{"compound": "In₁₂TeSe₁₀S", "system": "two-dimensional crystal", "method": "LAK", "remark": "doubtful", "E_vac − E_VBM [eV]": 6.24}
{"compound": "chalcopyrite CuGaS2", "space_group": "I-42d", "system": "(110) surface, 3.8 Å film", "method": "r²SCAN", "E_vac − E_VBM [eV]": 5.94}
{"compound": "(010)-oriented ordered Sn₀.₅Si₀.₅O₂ surface", "space_group": "Cmmm, orthorhombic", "system": "film thickness 6.4 Å", "method": "HSE06@PBE", "E_vac − E_VBM [eV]": 8.85}
{"compound": "(0001)-oriented phenacite-type trigermanium tetranitride surface", "system": "film thickness 6.2 Å", "method": "HSE06@PBE", "E_vac − E_VBM [eV]": 7.04}
{"compound": "alpha-germanium(II) selenide", "space_group": "Pnma, orthorhombic", "system": "two-dimensional crystal, 2-layer", "method": "LAK", "E_vac − E_VBM [eV]": 4.62, "lab value": "GeSe (orthorhombic layered, Pnma): ionisation energy = 5.48 eV (XPS)"}
{"compound": "Zn2PI", "space_group": "R3m", "system": "(11-20) surface, 4.0 Å film", "method": "PBEsol", "E_vac − E_VBM [eV]": 5.89}
{"compound": "(112̄0)-oriented ScGaO₃ surface", "space_group": "R3c, rhombohedral", "system": "film thickness 10.5 Å", "method": "PBE", "E_vac − E_VBM [eV]": 6.79}
{"compound": "ordered GeS₀.₅Se₀.₅", "space_group": "P2₁/m, monoclinic", "system": "two-dimensional crystal, 2-layer", "method": "PBE", "E_vac − E_VBM [eV]": 4.70, "lab value": "GeS0.5Se0.5 (alloy, Pnma): ionisation energy = 5.6 eV (XPS)"}
{"compound": "(100)-oriented Cd₂ZnS₂Se surface", "space_group": "I4̄m2, tetragonal", "system": "film thickness 8.1 Å", "method": "HSE06@PBE", "E_vac − E_VBM [eV]": 6.32}
{"compound": "6R-plumbous iodide", "space_group": "R3̄m, rhombohedral", "system": "two-dimensional crystal, 1L", "method": "HSE06", "E_vac − E_VBM [eV]": 6.91}
{"compound": "(112̄0)-oriented SrCaSTe surface", "space_group": "R3m, rhombohedral", "system": "film thickness 6.6 Å", "method": "PW91", "E_vac − E_VBM [eV]": 3.64}
{"compound": "(100)-oriented MgCdHg₃S₅ surface", "space_group": "Imm2, orthorhombic", "system": "film thickness 8.3 Å", "method": "PBE0", "E_vac − E_VBM [eV]": 6.72}
{"compound": "(110)-oriented B1 potassium fluoride surface", "system": "film thickness 9.4 Å", "method": "HSE06@PBE", "E_vac − E_VBM [eV]": 7.41, "lab value": "KF (Fm-3m): ionisation energy = 10.44 eV (photoelectric threshold)"}
{"compound": "BiAsSeTe2", "space_group": "R3m", "system": "sheet, 1 layer", "method": "HSE06@PBE", "remark": "doubtful", "E_vac − E_VBM [eV]": 5.47}
{"compound": "(010)-oriented GaAl₂As₂P surface", "space_group": "Cm, monoclinic", "system": "film thickness 10.0 Å", "method": "HSE06@PBE", "E_vac − E_VBM [eV]": 5.74}
{"compound": "sodium metaniobate (NaNbO₃)", "system": "(101̄1)-oriented film, approx. thickness 9 Å, S instead of the outermost O", "method": "PBE", "E_vac − E_VBM [eV]": 6.37}